| formula | space group | system | functional | V/N [Å³/atom] | lab value |
|---|---|---|---|---|---|
| CsZn4P2As | P4/mmm | - | PET-OMat-S (machine-learned potential) | 22.9 | - |
| Ba2UCoO6 | Fm-3m, #225 | - | PBEsol | 14.1 | - |
| SrSnSe3 | Pm-3m, #221 | - | HSE06 | 29.1 | - |
| Ga4NP3 | P3m1, #156 | - | PET-OMat-S+D3(BJ) (machine-learned potential) | 18.0 | - |
| ordered NiGe0.5Si0.5 | P4/nmm, #129 | under biaxial strain of +1.5% in the (001) plane | PET-OMat-S (machine-learned potential) | 12.6 | - |
| LaCuF4 | P4/mmm, #123 | - | PET-MAD-S 1.6 (machine-learned potential) | 14.3 | - |
| BaVO3 | Cmmm | - | r2SCAN+rVV10 | 12.0 | - |
| C10H10O2S2 | C2/c | -1.5% biaxial strain in the (010) plane | r2SCAN+rVV10 | 10.0 | unstrained C10H10O2S2 (C2/c): volume 10.54 Å³/atom (153 K, diffraction) |